HgMoF$_6$ in No. 194 by TM -> calculated smallest direct gap 0.582 eV
TlCuCdS$_2$ in No. 13 by GW (G0W0@r2SCAN) -> calculated band gap 1.91 eV
NbW2S3Te3 in Cm, -1.2% biaxial strain in the (100) plane by HSE06+D3(BJ) -> calculated band gap 0.00 eV
Ni3Ag2PtCu9 in Cm by EAM (force field) -> shear modulus (Hill average) 33.20 GPa, Young's modulus (Hill average) 91.31 GPa, Poisson's ratio (Hill average) 0.375, longitudinal speed of sound in a polycrystal 4.055 km/s, transverse speed of sound in a polycrystal 1.813 km/s, elastic Debye temperature 261.0 K
famatinite-type In$_{0.75}$Ga$_{0.25}$As by r2SCAN -> lattice constant a 6.000 Å, lattice constant c 11.98 Å, density 5.498 g/cm³, mean distance to the nearest neighbour 2.535 Å
In2CuMnS4 in Fmm2 by LDA -> magnetic moment 0.52 μB per atom
C12H20CoN2O12 in C2/m, at 0.5 GPa by optB88-vdW -> magnetic moment 0.06 μB per atom
Cs$_2$GeBr$_4$ in No. 139 by r2SCAN -> elastic constant C33 32.89 GPa, elastic constant C44 3.87 GPa, Poisson's ratio (Hill average) 0.306, longitudinal speed of sound in a polycrystal 2.646 km/s, transverse speed of sound in a polycrystal 1.400 km/s, elastic Debye temperature 136.8 K
Sc2Hf5ZrN8 in I4/mmm by PBEsol -> volume 11.3 Å³ per atom
beta-cristobalite-type GeO$_2$ in No. 122 by MACE-MPA-0 (machine-learned potential) -> volume 17.1 Å³ per atom; vs observed: GeO2 (P42/mnm): volume = 9.20 Å³/atom (diffraction)
Pb3SSe2 in P-3m1, -0.75% biaxial strain in the (0001) plane by LDA -> calculated smallest direct gap 0.257 eV
Ne in No. 225 by r2SCAN+D3(BJ) (remark: doubtful: two programs disagree under rVV10) -> volume 17.3 Å³ per atom